Computed values

PBEsol predicts that Ti2SiGe in P2/m (remark: without LO-TO splitting) has a highest zone-center phonon frequency of 354 cm⁻¹.
PET-OMat-S (machine-learned potential) gives rhombohedral ordered Mg₀.₄Hg₀.₂Zn₀.₄Te in R3m (remark: without LO-TO splitting) a highest zone-center phonon frequency of 275 cm⁻¹.
PBEsol predicts that monoclinic Ga₄SiO₈ in C2/m has a static dielectric constant of 11.0.
PET-OMAD-S (machine-learned potential) gives monoclinic Ca₃HfZr₂Bi₆ in C2/m a volume of 28.9 Å³ per atom.
r2SCAN+SOC gives orthorhombic ordered Sn₀.₂Ge₀.₄Si₀.₄ in Imm2 a volume of 23.9 Å³ per atom.
HSE06 predicts that monoclinic Mg₂RhAlIn₂ in C2/m (remark: doubtful: the cell and its end members may not have kept one structure) has an energy of mixing from Mg2RhAl3 and Mg2RhIn3 in the R-3m structure of 23.03 meV/atom.
LDA gives rhombohedral CdIrF₆ in R3̄ (remark: doubtful: it includes the strain energy of another functional's geometry) a formation energy of -1.89 eV per atom.
PBEsol gives tetragonal Ni₃In in I4/mmm a resistivity times mean free path, ρλ (mean over directions) of 9.179 10⁻¹⁶ Ω m², a resistivity times mean free path, ρλ (in the basal plane) of 10.99 10⁻¹⁶ Ω m², a resistivity times mean free path, ρλ (along c) of 6.905 10⁻¹⁶ Ω m², a Poisson's ratio (Hill average) of 0.355, a longitudinal speed of sound in a polycrystal of 5.140 km/s and a transverse speed of sound in a polycrystal of 2.434 km/s.
HSE06 predicts that In2Te3 in I41md has a calculated smallest direct gap of 2.039 eV. When In2Te3 (F-43m) is measured, the smallest direct gap is 1.14 eV (298 K).
HSE03+SOC predicts that tetragonal K₅AuO₂Se in P4/mmm has an elastic Debye temperature of 210.4 K.
r2SCAN gives spinel Zr₃N₄ a volume of 13.6 Å³ per atom. Experiment gives Zr3N4 (I-43d) a volume of 10.94 Å³/atom (diffraction).
vdW-DF3-opt1 gives hexagonal NaBC in P6₃/mmc a volume of 9.4 Å³ per atom.
PBEsol predicts that orthorhombic Rb₂PdF₃I in Amm2 (remark: without LO-TO splitting) has a highest zone-center phonon frequency of 504 cm⁻¹.
PET-OMat-S+D3(BJ) (machine-learned potential) predicts that orthorhombic Cs₂H₄AsP in Imm2 has a formation energy of -0.30 eV per atom.
MACE-MPA-0 (machine-learned potential) gives tetragonal Sr₄ZnO₅ in I4/mmm a lowest optical phonon at the zone centre (negative if imaginary) of -234.1 cm⁻¹.
PET-OMAD-S (machine-learned potential) predicts that rhombohedral CaMgTi₂O₆ in R3 has a shear modulus (Hill average) of 79.03 GPa, a Young's modulus (Hill average) of 202.5 GPa, a highest zone-centre vibration of the computed cell of 725.8 cm⁻¹, an energy of mixing from MgTiO3 and CaTiO3 in the R-3 structure of 5.978 meV/atom, a Poisson's ratio (Hill average) of 0.281 and a longitudinal speed of sound in a polycrystal of 8.185 km/s.
PBEsol gives orthorhombic Be₂PN₃ in Cmc2₁ (-0.75% [001] uniaxial strain) (remark: without LO-TO splitting) a highest zone-center phonon frequency of 1016 cm⁻¹.
r2SCAN gives monoclinic ordered Hg₀.₅Cd₀.₅Se in Cm a mean distance from the Se site to its 4 nearest neighbours of 2.667 Å.
optB88-vdW gives tetragonal ZrAg₂Au in I4/mmm a density of states within about 0.2 eV of the Fermi level of 0.608 states/eV per atom and a mean Fermi velocity of 4.133 10⁵ m/s.
DSH gives tetragonal CdIn₂SiN₄ in I4̄2m (P = 10 GPa) a calculated band gap of 2.08 eV.
HSE06 gives monoclinic SrTiF₅ in C2/c a formation energy of -3.87 eV per atom.
r2SCAN gives rhombohedral ordered In₀.₈Ga₀.₂As₀.₆Sb₀.₄ in R3m (+1.5% biaxial strain in (112̄0), no Poisson relaxation) (remark: without LO-TO splitting) a highest zone-center phonon frequency of 214 cm⁻¹.
WC gives trigonal Mg₃STe₂ in P3̄m1 (under biaxial strain of -1% in the (101̄0) plane) a calculated smallest direct gap of 1.175 eV.
r2SCAN predicts that Zr6MoSn in Pm-3 has a calculated band gap of 0.00 eV.
r2SCAN predicts that orthorhombic ordered TaGe₀.₂₅Si₁.₇₅ in Pmm2 has a volume of 14.7 Å³ per atom.
r2SCAN predicts that orthorhombic La₂Au₃Sb in Pmm2 has a formation energy of -0.96 eV per atom.
r2SCAN predicts that orthorhombic B₃P₂N in Cmcm (remark: doubtful: it includes the strain energy of another functional's geometry) has a formation energy of -0.35 eV per atom.
HSE06 gives SrAlGaPo4 in I222 a density of 6.738 g/cm³, a mean distance to the nearest neighbour of 2.855 Å, a lattice constant a of 6.879 Å, a lattice constant b of 8.528 Å, a lattice constant c of 8.572 Å and a mean distance from the Sr site to its 8 nearest neighbours of 3.591 Å.
RPA@r2SCAN gives cubic GaSb in Fm3̄m an energy relative to the zinc blende structure of 269.2 meV/atom.
mBEEF predicts that tetragonal MgCu₂SiS₄ in I4̄2m (under biaxial strain of +1.5% in the (001) plane) has an energy relative to the unstrained cell of 2.631 meV/atom and a mean in-plane stress, positive in tension of 1.863 GPa.
r2SCAN predicts that InGaB2N4 in Amm2 has a static dielectric constant of 18.5.
MS2 gives trigonal BaMgZn₂Al₂ in P3̄m1 a density of states within about 0.2 eV of the Fermi level of 0.436 states/eV per atom.